{"compound": "Sn3GeSi", "space_group": "R3m", "method": "PET-MAD-S 1.6 (machine-learned potential)", "energy of formation [eV/atom]": 0.09}
{"compound": "PtSb2", "space_group": "P-3m1", "method": "PET-MAD-S 1.6 (machine-learned potential)", "remark": "doubtful: it includes the strain energy of another functional's geometry", "energy of formation [eV/atom]": -0.32, "experiment": "PtSb2 (Pa-3): formation enthalpy = -161 kJ/mol (at 298 K, by direct synthesis calorimetry)"}
{"compound": "Sc5Ni15B", "space_group": "P4/mmm", "method": "PBE", "energy of formation [eV/atom]": -0.43}
{"compound": "Ni2CoRuSi8", "space_group": "No. 65", "method": "PET-OMat-S (machine-learned potential)", "energy of formation [eV/atom]": -0.38}
{"compound": "GeSi9", "space_group": "No. 160", "method": "PBE", "energy of formation [eV/atom]": 0.01}
{"compound": "TiHf2O6", "space_group": "No. 71", "method": "PBEsol", "energy of formation [eV/atom]": -3.26}
{"compound": "Nb3TaAs2P2", "space_group": "No. 8", "method": "r2SCAN", "remark": "doubtful: it includes the strain energy of another functional's geometry", "energy of formation [eV/atom]": -0.92}
{"compound": "Mo2Hf2C3", "space_group": "No. 160", "method": "PET-MAD-S 1.6 (machine-learned potential)", "energy of formation [eV/atom]": -0.49}